Calculated properties

When Cr<sub>4</sub>CaC<sub>4</sub> [I4/m, No. 87] is calculated with PBEsol, the formation energy is -0.14 eV atom⁻¹.

We ran r²SCAN on NbPSe [Immm] and found that its bandwidth of hyperbolic dispersion is 0.00 eV, its chroma C* is 4, its L* value is 74, its a* (redness/greenness) is -1, its yellowness (b*) is -4 and its minimum ħω_p over polarizations is 2.21 eV.

We ran r2SCAN+rVV10 on Mg3WO6 [R-3] and found that its net magnetic moment μ is 0.00 μB/atom.

When Ru<sub>7</sub>Ba<sub>2</sub>O<sub>18</sub> [P-1, No. 2] is calculated with HSE06, the calculated band gap is 1.14 eV.

We ran Boltzmann equation in r2SCAN on Ga<sub>2</sub>GeSe [I-42d, No. 122] and found that its fractional contribution of intermode tunnelling to κ<sub>ph</sub> at T = 300 K from the phonon Boltzmann equation in r2SCAN is 1.87 %, its lattice thermal conductivity anisotropy ratio κ<sub>max</sub>/κ<sub>min</sub> at 300 K (BTE, r2SCAN) is 1.03, its lowest directional κ<sub>L</sub> at 300 K (r2SCAN, phonon BTE) is 9.67 W/m·K, its mean relative spectral width of the phonon modes at 300 K from Boltzmann transport theory at the r²SCAN level is 1.15 % and its r²SCAN-calculated mean κ<sub>ph</sub> at 300 K is 9.84 W/m·K.

When Sc<sub>4</sub>CSb<sub>2</sub> [I4/mmm, No. 139] is calculated with PBEsol, the ρ is 5.10 g/cc, the signed distance to the hull of all other phases (positive above) is -18 meV/atom and the density of states at the Fermi energy is 0.99 per eV per atom.

When chalcopyrite cadmium silicon arsenide is calculated with HSE06, the κ<sub>ph</sub> at 300 K along the most thermally conductive direction, from the BTE at the HSE06 level is 8.71 W/m·K.

We ran r2SCAN+U on Na<sub>4</sub>Fe(P<sub>3</sub>O<sub>9</sub>)<sub>2</sub>·4H<sub>2</sub>O [P-1, No. 2] and found that its K<sub>0</sub> is 40 GPa.

When the GaMg<sub>2</sub>SbN<sub>4</sub>(110) surface [Pmn2<sub>1</sub>, No. 31] is calculated with r2SCAN+rVV10, the surface energy is 1.61 J m⁻².

When TbScTe [P4/nmm] (wavelength: 633, thickness: 10) is calculated with PBEsol, the minimum ħω_p over polarizations is 1.62 eV, the intermediate-to-maximum principal plasma frequency ratio is 1, the 633 nm reflectivity is 52 %, the plasmonic FOM (−Re ε/Im ε) at 633 nm is 0.00, the L* value is 76 and the a* (redness/greenness) is -1.

When the iron germanide(201) surface [C2/m, No. 12] is calculated with r²SCAN, the surface energy is 1.33 J m⁻².

We ran Boltzmann equation in r2SCAN+rVV10 on InZn<sub>2</sub>AgTe<sub>4</sub> [I-4, No. 82] (temperature: 300) and found that its average lattice thermal conductivity at 300 K from the Boltzmann transport equation with r2SCAN is 3.79 W/m·K, its lowest directional κ<sub>L</sub> at 300 K (r2SCAN, phonon BTE) is 3.54 W/m·K, its lattice thermal conductivity anisotropy ratio κ<sub>max</sub>/κ<sub>min</sub> at 300 K (BTE, r2SCAN) is 1.11, its mean relative spectral width of the phonon modes at 300 K from Boltzmann transport theory at the r²SCAN level is 1.73 % and its fractional contribution of intermode tunnelling to κ<sub>ph</sub> at T = 300 K from the phonon Boltzmann equation in r2SCAN is 2.25 %.

We ran r2SCAN+rVV10 on Cs3LaBi2O6 [P-3m1] and found that its ρ is 6.20 g/cc, its signed distance to the hull of all other phases (positive above) is -27 meV/atom and its cohesive energy is 4.41 eV atom⁻¹.

We ran HSE06 on calcium plumbate [Pbam, No. 55] and found that its calculated direct gap E<sub>g</sub>^dir is 3.02 eV.

When In<sub>2</sub>Y<sub>4</sub>O [I4/mmm, No. 139] (temperature: 300) is calculated with Boltzmann equation in r2SCAN, the mean phonon Γ/ω (r2SCAN, 300 K) is 25.4 %.

When the CdNa<sub>8</sub>(411) surface [I4/mmm, No. 139] is calculated with r2SCAN+rVV10, the WF is 2.86 eV.

We ran r²SCAN on Al<sub>3</sub>Fe<sub>7</sub> [C2/m, No. 12] and found that its maximum magnetic moment on an individual atom is 2.69 Bohr magnetons, its spontaneous magnetization is 1.63 T, its magnitude of the spin polarization at the Fermi level is 10 % and its min(E<sub>non</sub>-FM) − E<sub>FM</sub> is 59 meV per magnetic atom.

When hexagonal yttrium indium oxide [P6<sub>3</sub>cm, No. 185] is calculated with Boltzmann equation in r2SCAN, the fractional contribution of intermode tunnelling to κ<sub>ph</sub> at T = 300 K from the phonon Boltzmann equation in r2SCAN is 4.37 %, the lattice thermal conductivity anisotropy ratio κ<sub>max</sub>/κ<sub>min</sub> at 300 K (BTE, r2SCAN) is 1.10, the lowest directional κ<sub>L</sub> at 300 K (r2SCAN, phonon BTE) is 12.12 W/m·K, the mean phonon Γ/ω (r2SCAN, 300 K) is 1.8 % and the average lattice thermal conductivity at 300 K from the Boltzmann transport equation with r2SCAN is 12.52 W/m·K.

We ran r²SCAN on the Cd<sub>2</sub>RhTh(010) surface [Cmcm, No. 63] and found that its WF is 3.45 eV.

Experiment gives Sn2S3 (Pnma) a band gap of 1.15 eV (powder, optical measurement). We ran r2SCAN's bands with HSE06+D3's correction to the gap (with spin-orbit coupling) on ottemannite tin sesquisulfide (temperature: 600, carriers: holes, doping: 19) and found that its calculated E<sub>gap</sub> with SO coupling is 1.05 eV.

When CuRhLa [Pnma, No. 62] is calculated with Meep, on r2SCAN, the wire-grid polarizer extinction ratio at 365 nm is 29.5 dB and the wire-grid transmittance T at λ = 365 nm is 67 %.

When Y3Te4 [C2/m] is calculated with r2SCAN+rVV10, the width of the transparency window above the lowest plasmon is 0.29 eV, the bandwidth of hyperbolic dispersion is 0.00 eV, the chroma C* is 9, the L* value is 60, the a* (redness/greenness) is -3 and the yellowness (b*) is -9.

When BeCd<sub>4</sub>S<sub>5</sub> [I-4, No. 82] is calculated with r²SCAN, the lattice thermal conductivity κ<sub>a</sub> at 300 K from r2SCAN BTE calculations is 6.31 W/m·K, the phonon thermal conductivity along b at 300 K from r²SCAN Boltzmann transport calculations is 6.31 W/m·K, the r2SCAN BTE lattice thermal conductivity along c at 300 K is 5.07 W/m·K, the phonon mean free path at which the normalized cumulative κ<sub>L</sub> reaches 0.5 (BTE with r2SCAN, T = 300 K) is 209.4 nm, the Tr(κ<sub>L</sub>)/3 of the isotopically pure material at 300 K (BTE, r2SCAN functional) is 6.03 W/m·K and the Γ<sub>4ph</sub>/Γ<sub>total</sub> of heat-carrying phonons at 300 K (r2SCAN, BTE) is 11.9 %.

When Pd<sub>3</sub>Ta<sub>2</sub>Se<sub>8</sub> [Pbam, No. 55] (temperature: 600, carriers: electrons, doping: 19) is calculated with phonons at Γ and the response to a field (r2SCAN+rVV10), the static dielectric constant ε<sub>s</sub> (AMSET input) is 14.9 and the effective polar-mode energy E<sub>po</sub> is 15 meV.